With GGA-PBEsol, we obtain for a (112̄0)-oriented surface of rhombohedral Li₄PCl (space group R3̄m, rhombohedral) (thickness t = 4.2 Å) an E_surf of 0.4 J/m². With GGA-PBEsol, we obtain for a (001)-oriented surface of TiO₂(B) (space group C2/m, monoclinic) (thickness t = 12.5 Å) a CBM depth below vacuum of 4.4 eV. In the lab, TiO2 (phase not stated) shows an electron affinity of 4.2 eV (approximate, solar cell photoanode). Calculations on the neutral C vacancy (next to 6 Zr) in rhombohedral Zr₃NbC₄ (space group R3̄m, rhombohedral) (calculated in a cell of 32 atoms) with GGA-PBEsol yield an electronic DOS in a window of about ±0.4 eV centered on the Fermi energy of 0.269 states/eV per atom. With r²SCAN, we obtain for a (101̄0)-oriented surface of trigonal Mn₃Ni₆InGa₂ (space group P3̄m1, trigonal) (thickness t = 10.8 Å) a net spin moment of 1.2 μB per atom. With HSE, we obtain for a (112̄0)-oriented surface of wurtzite InN (space group P6₃mc, hexagonal) (thickness t = 7.1 Å) a CBM depth below vacuum of 4.6 eV. As measured, InN (P63mc) has an electron affinity of 5.7 eV. With PBE+D3, we obtain for tetragonal CaHBr (space group P4/nmm, tetragonal) a computed Eg^dir of 3.865 eV. With GGA-PBEsol, we obtain for a (112̄0)-oriented surface of rhombohedral InAlAsSb (space group R3m, rhombohedral) (thickness t = 4.4 Å) (remark: doubtful: it includes the strain energy of another functional's geometry) an E_surf of 0.4 J/m². Calculations on a (010)-oriented surface of monoclinic NiCuAl₂ (space group Cm, monoclinic) (thickness t = 7.3 Å) with BLYP (remark: doubtful: it includes the strain energy of another functional's geometry) yield an E_surf of 1.2 J/m². With SevenNet-l3i5 (machine-learned potential), we obtain for a (0001)-oriented surface of trigonal WSiGe (space group P3₂12, trigonal) (thickness t = 6.7 Å) an E_surf of 1.3 J/m². Calculations on the neutral Ge vacancy (site 6 of 9) in trigonal Ge₃Si (space group P3m1, trigonal) (calculated in a cell of 48 atoms) with GGA-PBE (remark: doubtful) yield a total magnetic moment per cell of 0.173 Bohr magnetons and a maximum spin magnetic moment on a single atom of 0.087 Bohr magnetons. With revPBE, we obtain for the neutral In vacancy (site 2 of 5) in orthorhombic Lu₂LaIn₅Ga₄ (space group Pmm2, orthorhombic) (24-atom cell, μi = μi(pure element)) (remark: doubtful: it includes the strain energy of another functional's geometry) a defect formation enthalpy ΔHf of 0.3 eV. With PET-OMAD-S (machine-learned potential), we obtain for monoclinic In₂GaSb₃ (space group Cc, monoclinic) a ΔEf of -0.1 eV atom⁻¹. Calculations on the neutral In vacancy in rhombohedral InGaAl₂O₆ (space group R3, rhombohedral) (40-atom cell, μi = μi(pure element)) with PET-OMat-S (machine-learned potential) yield a defect formation enthalpy ΔHf of 7.3 eV. Calculations on trigonal InGaPAs (space group P3m1, trigonal) with HSE06+D3(BJ) yield a computed Eg^dir of 0.665 eV. Calculations on a (112̄0)-oriented surface of trigonal Ga₂AlP₂As (space group P3m1, trigonal) (thickness t = 9.8 Å) with RPBE (remark: doubtful: it includes the strain energy of another functional's geometry) yield an E_surf of 0.6 J/m². Calculations on a (112̄0)-oriented surface of trigonal BeZn₂SSe₂ (space group P3m1, trigonal) (thickness t = 7.6 Å) with PBEsol+D3(BJ) yield a CBM depth below vacuum of 3.4 eV. With GGA-PBE, we obtain for a (100)-oriented surface of tetragonal BaCuNiAs₂ (space group I4̄m2, tetragonal) (thickness t = 4.2 Å) an electronic DOS in a window of about ±0.2 eV centered on the Fermi energy of 0.600 states/eV per atom. Calculations on RbLuF4 (space group R-3m) with HSE06@PBE yield a computed maximum gap around the Fermi energy of 9.297 eV and a computed energy of the lowest unoccupied state relative to the highest occupied state of 9.297 eV. Calculations on zinc-blende GaSb (space group F4̄3m, cubic) with PET-OMAD-S (machine-learned potential) yield a polycrystalline shear modulus in the Voigt-Reuss-Hill approximation of 26.31 GPa, a modulus of elasticity (Hill average) of 66.74 GPa, a second-order elastic constant C11 of 71.01 GPa, a second-order elastic constant C12 of 36.54 GPa, a second-order elastic constant C44 of 34.94 GPa and a Poisson's ratio (Hill) of 0.268. Experiment gives it a shear modulus of 34.2 GPa (isotropic average of measured elastic constants), a Young's modulus of 88 GPa (zincblende, isotropic polycrystal average), a C11 of 88.34 GPa (single crystal, 300 K), a C12 of 40.3 GPa (at 298 K, from ultrasonic wave velocities), a C44 of 43.2 GPa (zinc blende, 300 K) and a Poisson's ratio of 0.3 (sphalerite). With PET-MAD-S 1.6 (machine-learned potential), we obtain for monoclinic GeSi₄C (space group Cm, monoclinic) a bulk modulus of 109 GPa. With HSE06@PBE, we obtain for a 2D slab of orthorhombic AuHO₂ (space group Pmn2₁, orthorhombic) (3 monolayers) a computed band gap of 2.7 eV. With vdW-DF-cx, we obtain for a 2D slab of rhombohedral GeTiO₃ (space group R3̄, rhombohedral) (2 monolayers) a CBM depth below vacuum of 4.0 eV. With SevenNet-0 (machine-learned potential), we obtain for the (100) surface of Zr3Ti2N5 (space group C2/m) (10.6 Å film) an E_surf of 1.6 J/m². Calculations on a neutral Si-on-Ge antisite (site 4 of 10) in Ge5Si3 (space group Cm) (32-atom cell, Ge-rich) with GGA-PBE yield a defect formation enthalpy ΔHf of -0.1 eV.